Ag2HgGeTe4 (I-42m), +1.5% biaxial strain in the (100) plane | PET-OMat-S+D3(BJ) (machine-learned potential) | volume 31.9 Å³/atom
monoclinic indium vanadate (No. 12) | MACE-MPA-0 (machine-learned potential) | volume 14.5 Å³/atom; vs measured: InVO4 (Cmcm): volume = 13.53 Å³/atom (diffraction)
zircon-type scandium vanadate (No. 141), under 4 GPa | HISS | volume 11.3 Å³/atom; vs measured: ScVO4 (I41/amd) at ambient pressure: volume = 11.72 Å³/atom (diffraction)
Rb2TeS2 (No. 36) | PBEsol | volume 30.7 Å³/atom
Ti6Mn4FeRu (No. 139) | r²SCAN (remark: doubtful) | volume 13.7 Å³/atom
MgYNi2Ga2 (No. 12) | PBEsol | volume 16.3 Å³/atom
In3GaSe2S2 (No. 160), -1% equibiaxial strain in (0001) | rVV10 | volume 27.3 Å³/atom
KNa2P (Pmmn) | PET-OMat-S (machine-learned potential) | volume 28.8 Å³/atom
Na2KPS4 (I-42m) | r2SCAN+SOC | volume 25.0 Å³/atom
RbMgAuTe2 (No. 67) | PBEsol | volume 32.9 Å³/atom
IrAsTe (No. 31), -2% equibiaxial strain in (100) | HSE06 | volume 19.8 Å³/atom
Mg5ZnSe (No. 123) | AM05 | volume 21.8 Å³/atom